ScAuPb [F-43m]; r2SCAN meta-GGA; bulk modulus 88 GPa
CaSn4Te5 [R-3m]; HSE06 hybrid DFT; calculated least direct gap 0.57 eV
orthorhombic perovskite O3SrZr [Pnma]; r2SCAN meta-GGA; shear modulus 90 GPa; Young's modulus 227 GPa; vs experiment: Young's modulus 169.5 GPa (perovskite, ceramic, pressureless sintered, nanoindentation)
two-layer pseudowollastonite (CaO3Si); r2SCAN meta-GGA; volume 13.2 Å³/atom; vs experiment: volume 13.27 Å³/atom (diffraction)
Au4Ca3La [Im-3m]; r2SCAN meta-GGA; net moment 0.00 μB/atom
CuF6Ta(102) [P42/mcm]; r²SCAN+rVV10; surface energy 0.24 J/m2
BaGeLi2Se4 [I-42m]; r²SCAN+rVV10; density 4.41 g/cm³; energy above competing phases -27 meV/atom; cohesive energy 3.88 eV/atom; vs experiment: density 4.431 g/cm³ (tetragonal, calculated from X-ray cell)
Ca2LaPt2 [R-3]; r2SCAN meta-GGA; net moment 0.00 μB/atom
half-Heusler LiMgSb [F-43m]; r2SCAN meta-GGA; volume 24.1 Å³/atom
triclinic CaGe2O5; HSE06 hybrid DFT; calculated band gap 4.62 eV
ClCrTe [Pmmn]; r²SCAN+rVV10; density 4.87 g/cm³; energy above competing phases 41 meV/atom; cohesive energy 3.44 eV/atom; states at Fermi level 0.21 per eV per atom
Ba2O7V2 [P-1]; r²SCAN+U; volume 16.4 Å³/atom